DFT results

| Formula | Space group | Case | Theory | Remark | Result | lab value |
|---|---|---|---|---|---|---|
| AlMnTa | Cmcm | - | DFT (r2SCAN) | - | net moment 0.0 μB per atom | - |
| Nb4FeP | P4/mcc | - | DFT (r2SCAN) | - | shear modulus 93 GPa; Young's modulus 240 GPa | - |
| Cu2Y3 | P4/mbm | - | DFT (r2SCAN) | the magnetic order is undecided | net moment 0.0 μB per atom | - |
| (12-30)-oriented InAu3Ag3 surface | P63/m | - | DFT (r2SCAN) | - | surface energy 0.8 J/m² | - |
| AlCd2AgTe4 | I-42m | - | DD-r²SCANH with spin-orbit coupling | - | calculated band gap 1.9 eV | - |
| Ni3Co2Ca | Cmmm | - | DFT (r2SCAN) | - | net moment 0.8 μB per atom | - |
| Th2N2Te | I4/mmm | - | DFT (r2SCAN) | - | net moment 0.0 μB per atom | - |
| La4SrH10 | R-3m | - | DFT (r2SCAN) | - | net moment 0.0 μB per atom | - |
| AlCoDy4 | F-43m | - | DFT (r2SCAN) | - | bulk modulus 63 GPa | - |
| MgZr5N6 | C2/m | - | DFT (r2SCAN) | - | density 6.62 g/cm³; energy above competing phases 17 meV/atom; cohesive energy 6.75 eV/atom; states at Fermi level 0.26 per eV per atom | - |
| Al4La | I4/mmm | - | DFT (r2SCAN) | - | energy of formation -0.4 eV per atom | Al4La (β'): formation enthalpy = -176 kJ/mol |
| SrNb2O6 | C2/c | - | DFT (r2SCAN) | - | calculated least direct gap 3.58 eV | SrNb2O6 (P21/c): band gap = 4.18 eV (powder, UV-vis diffuse reflectance absorption edge) |
| Sr2CN2Cl2 | C2/m | - | DFT (r2SCAN) | - | volume 21 Å³ per atom | volume = 20.98 Å³/atom (diffraction) |
| Na6CoBr8 | Fm-3m | - | DFT (r2SCAN) | - | tensile strain at the peak stress 20 %; ideal tensile strength along a cube axis 2.34 GPa | - |
| Hf4N3 | R3m | (10-14) surface | DFT (r2SCAN) | - | surface energy 2.0 J/m² | - |
| Fe3Mn | P4/mmm | - | DFT (r2SCAN) | - | density 7.61 g/cm³; energy above competing phases 79 meV/atom; cohesive energy 4.23 eV/atom; states at Fermi level 0.74 per eV per atom | - |
| Mn12Ge5 | I4/m | (110) surface | DFT (r2SCAN) | - | surface energy 1.3 J/m² | - |
| CoZnSi2O6 | C2/c | - | r²SCAN+U | - | bulk modulus 103 GPa | - |
| GaIn2S | R-3m | - | r²SCAN+rVV10 | - | energy of formation -0.3 eV per atom | - |
| fresnoite-type VBa2Si2O8 | - | - | r²SCAN+U | - | shear modulus 44 GPa; Young's modulus 114 GPa | - |
| Ti2BaO5 | Pnma | - | r²SCAN+U | - | density 4.71 g/cm³; energy above competing phases 5 meV/atom | Ti2BaO5 (monoclinic, C2): density = 5.2 g/cm³ (single crystal) |
| Ga6Mn | P21/m | - | DFT (r2SCAN) | - | calculated band gap 0.0 eV | - |
| HgHf | P4/nmm | - | r²SCAN with the coupling to phonons | - | Sommerfeld coefficient γ in r2SCAN 6.30 mJ/(mol K²) | - |
| HgAl2Sb2O7 | R32 | (10-11) surface | DFT (r2SCAN) | may be polar | surface energy 1.1 J/m² | - |